Computed values

Calculations on an AgCl6Fr2Sc(110) slab [Fm-3m, #225] (7.3 Å thick layer) with HISS+SOC yield a theoretical band gap of 5.42 eV. Calculations on ordered HfSe1.25Te0.75 [Pm, #6] with r2SCAN+D3(BJ) (remark: doubtful: the gap is so narrow that the bands may be crossed or inverted) yield a theoretical min. direct gap of 0.310 eV. When undoped AgAlO2 (Pna21) is measured, the band gap is 2.83 eV. Calculations on a tungsten-for-aluminum substitution (WAl) in AgAlO2 [P6_3/mmc, #194] (on 1 of 8 sublattice sites) with DD-RSH-CAM yield a theoretical largest gap near EF of 2.050 eV, a theoretical energy gap between occupied and unoccupied states of 0.388 eV, a net spin magnetisation per cell of 3 Bohr magnetons and a largest single-site spin moment (m_max) of 1.474 Bohr magnetons. Calculations on the (010) surface of WMo4Ge10 [Fmmm] (8.2 Å film) with DFT-PBEsol yield a specific surface energy of 1.71 J/m2. With DFT-PBEsol, we obtain for the (11-20) surface of NaLiBe2As2 [P-3m1] (3.8 Å film) an E_vac − E_VBM of 4.15 eV. With DFT (LDA), we obtain for a 2D slab of HfSTe [P2_1/m, #11] (layer count 1) (remark: doubtful) a vacuum work function of 5.16 eV. Calculations on CaO5V2 [Pmmn, #59] with r2SCAN50 yield a theoretical energy gap between occupied and unoccupied states of 7.947 eV and a largest single-site spin moment (m_max) of 0.830 Bohr magnetons. With DFT-r2SCAN, we obtain for Ge4Sn2Te7 [R-3m, #166] a DOS within ~0.4 eV of EF of 0.403 states/eV per atom. Calculations on a neutral vacant molybdenum site (VMo) (next to 10 Mo and 4 Ta) in Mo2Ta [P4/mmm, #123] (tantalum-rich, 24 atoms/cell) with DFT-HSE06 (remark: doubtful: it includes the strain energy of another functional's geometry) yield a formation energy E_f of 3.86 eV. With MACE-MPA-0 (machine-learned potential), we obtain for a neutral O vacancy (site 1 of 6) in Al4GeSiO10 [Amm2] (48-atom cell, from the pure elements) a formation energy E_f of 6.44 eV. With DFT-PBEsol, we obtain for a (110) film of LiCaCoH6 (about 9 Å thick, with F for the outermost H) a thickness between the outermost atoms of 9.380 Å and a minimum distance d_min from a substitution site to any atom in the rest of the slab of 1.882 Å. With DFT-PBEsol, we obtain for a EuGe3Ni(100) slab [I4mm, #107] (8.6 Å thick layer) a vacuum work function of 4.10 eV.